DFT results

As2ReTi (Pmc2_1)
functional: MS-B86bl
electronic DOS in a window of about ±0.2 eV centered on the Fermi energy: 0.534 states/eV per atom

Co2Ga4Sc (I4/mmm), under 8 GPa
functional: DFT (r2SCAN)
electronic DOS in a window of about ±0.2 eV centered on the Fermi energy: 0.557 states/eV per atom
DOS spin polarization near E_F: -2.43 %
maximum local spin moment: 0.251 μB

AlSr2Zn3 (P-6m2), (11-20) in-plane biaxial strain of +2%
functional: DFT (r2SCAN)
electronic DOS in a window of about ±0.2 eV centered on the Fermi energy: 0.606 states/eV per atom

CuGd2Zn2 (C2/m)
functional: hybrid DFT (HSE06)
electronic DOS in a window of about ±0.2 eV centered on the Fermi energy: 0.606 states/eV per atom
DOS spin polarization near E_F: 1.04 %
maximum local spin moment: 7.301 μB

Al4Cu5 (I4/mmm), uniaxially strained by -3% along [100], zero transverse strain
functional: WC
electronic DOS in a window of about ±0.2 eV centered on the Fermi energy: 0.305 states/eV per atom

Fe3Sn2 (R-3m), (0001) in-plane biaxial strain of +3%
functional: DFT (r2SCAN)
electronic DOS in a window of about ±0.2 eV centered on the Fermi energy: 0.464 states/eV per atom
DOS spin polarization near E_F: -18.75 %
maximum local spin moment: 2.537 μB
measured: unstrained Fe3Sn2 (R-3m): ordered moment 2.1 μB (single crystal, for Fe, 5 K, saturation magnetization per Fe)

FeSe3U (Cmcm)
functional: DFT (r2SCAN)
remark: doubtful: it relaxed to a cell whose proportions differ from the given one's by over 8%
electronic DOS in a window of about ±0.2 eV centered on the Fermi energy: 0.234 states/eV per atom
DOS spin polarization near E_F: 74.17 %
maximum local spin moment: 3.412 μB

Sr4Ni3P (Pmm2), on the lattice of Sr4Pt3P
functional: r²SCAN+rVV10
electronic DOS in a window of about ±0.2 eV centered on the Fermi energy: 0.531 states/eV per atom